Calculated properties

## rhombohedral BaSc<sub>2</sub>ZrO<sub>6</sub> in R32
GGA-PBE results
calculated E<sub>g</sub> (direct): 3.085 eV

## Co2Te3 in R-3
GGA-PBE results
remark: doubtful
formation enthalpy: -0.17 eV per atom

## SiS2-type BeCl<sub>2</sub>, biaxially strained by +3.6% in the (001) plane
rVV10 results
calculated E<sub>g</sub> (direct): 6.394 eV

## orthorhombic HfTiN in Cmmm
GGA-PBE results
average volume per atom: 14.0 Å3/atom

## beta-quartz GeO<sub>2</sub>
GGA-PBEsol results
average volume per atom: 16.4 Å3/atom
experiment: GeO2 (P42/mnm): volume = 9.20 Å³/atom (diffraction)

## TaWSe<sub>4</sub>, ultrathin sheet, fixed TaWS<sub>4</sub> cell
GGA-PBEsol results
density of states N(E) averaged over approximately E<sub>F</sub> ± 0.2 eV: 0.666 states/eV per atom

## tetragonal Sr<sub>2</sub>TiNbSe<sub>6</sub> in P4/mmm
SevenNet-0 (machine-learned potential) results
frequency of the lowest Γ-point optical mode (negative values denote imaginary frequencies): -90.03 1/cm

## cubic Sr<sub>2</sub>MnCoO<sub>6</sub> in Fm-3m, -1.6% uniaxial strain parallel to [110]
GGA-PBE results
ρ<sub>calc</sub>: 5.661 g/cc
mean nearest-neighbour (NN) spacing: 2.066 Å
distance from oxygen to the closest atom in its first coordination shell: 1.909 Å
distance from O to its farthest first-shell neighbor: 1.947 Å
average lateral strain: 0.415 %

## CuPt-type In<sub>0.5</sub>Ga<sub>0.5</sub>As, biaxially strained by -2% in the (0001) plane
GGA-PBEsol results
energy relative to the unstrained structure: 8.666 meV per atom
mean in-plane stress σ<sub>∥</sub> (positive = tensile): -2.745 GPa

## Y2FeCo3B4 in C222, +3.6% uniaxial strain along [001]
GGA-PBEsol results
density of states N(E) averaged over approximately E<sub>F</sub> ± 0.2 eV: 0.396 states/eV per atom
energy relative to the unstrained structure: 15.05 meV per atom
axial stress under uniaxial loading (tensile positive): 11.62 GPa

## orthorhombic Ga<sub>2</sub>Al<sub>2</sub>P<sub>3</sub>As in Amm2, -2.4% uniaxial strain parallel to [010]
LDA results
calculated VBM–CBM gap: 1.11 eV

## CdI2-type MgCl<sub>2</sub>, biaxially strained by +0.5% in the (0001) plane
r²SCAN results
hole effective mass (harmonic mean over directions): 1.303 m₀

## orthorhombic In<sub>4</sub>NAs<sub>2</sub>Sb in Pmm2
GGA-PBEsol results
formation enthalpy: 0.05 eV per atom

## cubic Sr<sub>2</sub>TiPbO<sub>6</sub> in Fm-3m
GGA-PBE results
CBM effective mass: 0.37 m₀

## MoO3, sheet, +1% uniaxial strain in its plane, at right angles to a shortest lattice vector
PW91+SOC results
VBM depth below vacuum: 8.65 eV

## monoclinic CdMnSe<sub>2</sub> in Cm
PET-OMat-S (machine-learned potential) results
incompressibility: 46 GPa